formula & symmetry & case & theory & remark & result & experimental value \\
\hline
α-PbO & P4/nmm & - & r2SCAN+D3(BJ) & - & mean atomic volume 20.0 Å^3/atom & volume = 19.65 Å³/atom (30 K, diffraction) \\
Li2RbSeTeTl & P4mm & 1 + 1 superlattice & CAM-B3LYP & - & computed bandgap 4.26 eV & - \\
TaTi & Pm-3m & 1 + 1 superlattice & N12-SX & - & mean atomic volume 17.7 Å^3/atom & - \\
RhTi2 & C2/m & - & PET-OMAD-S (machine-learned potential) & - & mean atomic volume 15.1 Å^3/atom & - \\
BiSeI & P63mc & - & optPBE-vdW & - & formation energy -0.60 eV per atom & BiSeI (Pnma): formation enthalpy = -102.7 kJ/mol, or -0.3548 eV/atom (powder, 298 K, EMF of concentration cells) \\
CuGeNiZn2 & P2/c & 2 + 2 superlattice & HSE12s & - & computed bandgap 0.00 eV & - \\
B2IrRhSr & P2/c & 2 + 2 superlattice & OFR2 & - & DOS within ~0.4 eV of EF 0.210 states/eV per atom & - \\
NiRh2W & Amm2 & - & PET-OMat-S (machine-learned potential) & - & formation energy -0.21 eV per atom & - \\
CsAlAsH & P3m1 & - & DFT-PBEsol & - & B0 35 GPa & - \\
TiMoS2TeSe & P3m1 & 2 + 2 superlattice & hybrid DFT (HSE06) & - & computed bandgap 0.00 eV & - \\
HMgPSr & P-6m2 & - & DFT-PBEsol & - & B0 55 GPa & - \\
CoIr3 & I4/mmm & - & hybrid DFT (HSE06) & doubtful & formation energy -0.07 eV per atom & - \\